Calculated properties

PBE gives an aluminum substitutional on zinc (site 4 of 4) in MgO5Zn4 (R3m, #160) (1 out of 12) a lattice parameter a of 3.272 angstrom, a c lattice constant of 39.87 angstrom, a ⟨d⟩ from the doped site to its 4 NNs of 1.819 angstrom and a volume change per atom of -0.211 %.
In experiments on In0.75Ga0.25P (P63mc), the band gap is 1.6 eV (nanostructure, 10 K, photoluminescence assigned to band-to-band emission). r2SCAN gives the (0 1 0) surface plane of GaIn3P4 (Cm, #8) (8.1 Å thick film) a computed bandgap of 1.96 eV.
r2SCAN predicts that Ge4ZrNbTi2O16 (I222) (remark: doubtful: it includes the strain energy of another functional's geometry) has an enthalpy of mixing ΔH_mix from the C222 end members Ge2ZrTiO8 and Ge2NbTiO8 of 0.234 meV/atom.
PBE predicts that C4GeSn3 (Pm, #6) has an average distance between Ge and its 3 nearest neighbours of 2.105 angstrom and an average distance between Sn and its 3 nearest neighbours of 2.212 angstrom.
PBEsol gives NiO (Fm-3m, #225) (remark: doubtful) a density of states N(E) averaged over approximately E_F ± 0.2 eV of 0.929 states/eV per atom.
PBE predicts that the (1 1 0) surface plane of alpha-C2La (8.4 Å thick film) has a density of states N(E) averaged over approximately E_F ± 0.2 eV of 0.335 states/eV per atom.
r2SCAN+rVV10 predicts that a two-dimensional crystal of Mo3S4SeTe (Cm, #8) (2L) (remark: doubtful) has an ionization energy of 4.87 eV.
PET-OMAD-S (machine-learned potential) gives a gallium substitutional on silicon (site 2 of 2) in Ge7Si (P3m1, #156) (1 out of 6) a ΔE_sub of 0.00 eV.
PBE+D3(BJ) predicts that Ca6LiN2Na (P-6m2, #187) (remark: doubtful: it includes the strain energy of another functional's geometry) has a formation energy per atom of -0.44 eV/atom.
PBEsol gives a neutral tin vacancy in Ge2SiSn (P-4m2, #115) (32-site supercell, all Δμ = 0 relative to the elemental phases) a defect formation energy of 1.94 eV.
LDA predicts that a two-dimensional crystal of Ge4S4SeTe3 has a density of states N(E) averaged over approximately E_F ± 0.4 eV of 0.461 states/eV per atom and a mean 2D Young's modulus of 24.93 N/m.
HSE06 gives a two-dimensional crystal of S2Se2SnZr (Pm, #6) (3L) (remark: doubtful) an ionization energy of 6.47 eV.
Measurements on Pt2Si (I4/mmm) find a work function of 5.6 eV (approximate mid-value of reported values). PBE predicts that the (1 0 0) surface plane of Pt2Si (I4/mmm, #139) (11.8 Å thick film) has a work function φ of 5.18 eV.
optB88-vdW gives an oxygen substitutional on nitrogen (site 1 of 2) in HfN3Zr2 (C2/m, #12) (O doping level: 16.7%) a density of states N(E) averaged over approximately E_F ± 0.4 eV of 0.340 states/eV per atom.
Experiment gives MoTe2 (P63/mmc) an ionisation energy of 4.9 eV ((0001) face, photoemission). vdW-DF-cx predicts that a two-dimensional crystal of 2H-MoTe2 (P6_3/mmc, #194) (1 monolayer) has an ionization energy of 4.88 eV.
r2SCAN predicts that the (100) surface of Mg2Ge3O8 (C2/m) (9.7 Å film) has a surface energy σ of 0.95 J/m2.
PET-OMat-S (machine-learned potential) predicts that a two-dimensional crystal of S2Se3Sn3Te has a formation energy per atom of -0.29 eV/atom.
rev-vdW-DF2 gives NbS2Te2W (P-6m2, #187) (remark: doubtful) a density of states N(E) averaged over approximately E_F ± 0.4 eV of 0.532 states/eV per atom.
PBEsol+D3(BJ) gives a zinc substitutional on gallium (site 1 of 2) in As3Ga2In (P2_1, #4) (1 out of 8) (remark: doubtful: it includes the strain energy of another functional's geometry) a ΔE_sub of 0.92 eV.
LDA gives a neutral selenium vacancy in Al2SSe (P-6m2, #187) (32-site supercell, all Δμ = 0 relative to the elemental phases) a defect formation energy of 2.95 eV.
PBE gives HfO8Ti3 (Cmmm, #65) a direction-averaged optical dielectric constant of 6.982.
revPBE predicts that HfSe2Te2Zr (P2/m, #10) has a computed bandgap of 0.00 eV.
PBE+D3(BJ) predicts that Hf4SSe6Te (P3m1, #156) has a volume of 24.7 Å³ per atom.
PBE gives the (0 1 0) surface plane of HfO4Zr (Pmmn, #59) (3.6 Å thick film) a mean nearest-neighbour distance of 1.993 angstrom, a slab thickness between the outermost nuclei of 1.913 angstrom and a shortest interatomic distance d_min of 1.983 angstrom.